PET-OMat-S+D3(BJ) (machine-learned potential) gives C2SiZr (P63mc) a volume of 13.3 Å³ per atom.
LDA predicts that CaCeCuO4 (Aem2) (ε_biax = +0.5% in the (001) plane) has a volume of 12.0 Å³ per atom.
PBEsol predicts that TaVS5 (Pmm2) (remark: doubtful: it relaxed to a cell whose proportions differ from the given one's by over 8%) has a volume of 25.9 Å³ per atom.
PBEsol predicts that LiC (Fm-3m) (remark: doubtful) has a volume of 9.3 Å³ per atom. As measured, LiC (Immm) has a volume of 11.99 Å³/atom (diffraction).
PBE+U predicts that Hg2MnO6Te (P-1) has a volume of 16.5 Å³ per atom.
r2SCAN+rVV10 gives BaLi2O7Ta2 (I4/mmm) a volume of 11.9 Å³ per atom.
RPBE gives GeTi (Fm-3m) a volume of 18.3 Å³ per atom.
PET-OMat-S (machine-learned potential) gives O4RuW (P-421m) (ε_biax = +2% in the (001) plane) a volume of 11.6 Å³ per atom.
PBE predicts that BeCdHgTe3 (P3m1) has a volume of 31.6 Å³ per atom.
PBE gives ZrTiPd2Sn2 (P-4m2) (at 2 GPa) a volume of 20.6 Å³ per atom.
MACE-MPA-0 (machine-learned potential) predicts that Si4CGe3 (Amm2) (+0.5% uniaxial strain along [010]) has a volume of 18.6 Å³ per atom.
PBEsol gives ordered Hf0.5Ti0.5IrSi2 (Pm) (ε_biax = -2% in the (001) plane) a volume of 14.3 Å³ per atom.
PBE gives La2LuO9Y3 (Cm) (ε_biax = -1% in the (100) plane) a volume of 14.7 Å³ per atom.
SevenNet-l3i5 (machine-learned potential) predicts that ordered Ge0.2Sn0.8 (R-3m) (under uniaxial strain of -1.2% in the [010] direction) has a volume of 33.3 Å³ per atom.
SevenNet-0 (machine-learned potential) predicts that Ge2Pt2Th (P4/nmm) has a volume of 19.4 Å³ per atom.
PBEsol gives GaVC2 (P3m1) (+3.6% biaxial strain in the (0001) plane) a volume of 12.1 Å³ per atom.
r2SCAN predicts that ordered LiTa0.5Nb0.5O3 (R3) (ε_biax = +0.8% in the (0001) plane) has a volume of 10.7 Å³ per atom.
PET-OMat-S (machine-learned potential) gives NiRu2 (P-3m1) a volume of 13.0 Å³ per atom.
PBEsol gives copper antimony disulfide (CuSbS2) (R3m) a volume of 21.2 Å³ per atom. In the lab, CuSbS2 (Pnma) shows a volume of 20.70 Å³/atom (diffraction).
PBE gives ordered PtGe0.125Si0.875 (Pm) (ε_biax = -2.4% in the (001) plane) a volume of 15.2 Å³ per atom.
PET-OMat-S (machine-learned potential) predicts that Ge2NbSc (Pmn21) has a volume of 18.0 Å³ per atom.
r2SCAN+rVV10 predicts that O2SnZn (P4mm) has a volume of 16.7 Å³ per atom.
EAM (force field) gives Al5Ti3 (Pmmm) (ε_biax = +2% in the (010) plane) a volume of 17.4 Å³ per atom.
PBE predicts that ordered W0.5Mo1.5AgPt (Pmm2) has a volume of 15.9 Å³ per atom.
Stillinger-Weber (force field) predicts that ordered Cd0.5Zn0.5S0.5Se0.5 (R3m) has a volume of 23.8 Å³ per atom.
optB88-vdW gives PdPtTe2 (R3m) a volume of 24.2 Å³ per atom.
MACE-MPA-0 (machine-learned potential) gives GeMg2O2S2 (Cm) a volume of 15.7 Å³ per atom.
PET-OMat-S (machine-learned potential) gives CoNi2RuSi8 (P4mm) a volume of 13.6 Å³ per atom.
PET-MAD-S 1.6 (machine-learned potential) gives ordered CoP0.5As0.5 (Pmc21) (ε_biax = -1.2% in the (001) plane) a volume of 12.0 Å³ per atom.
PBE+D3 gives rock-salt indium nitride (Fm-3m) a volume of 12.8 Å³ per atom. When InN (P63mc) is measured, the volume is 15.39 Å³/atom (diffraction).
PBEsol predicts that ordered Hf0.5Zr0.5O2 (Cm) has a volume of 14.5 Å³ per atom.
PET-MAD-S 1.6 (machine-learned potential) gives L10 TiGa (P4/mmm) (+2.4% biaxial strain in the (001) plane) a volume of 15.9 Å³ per atom.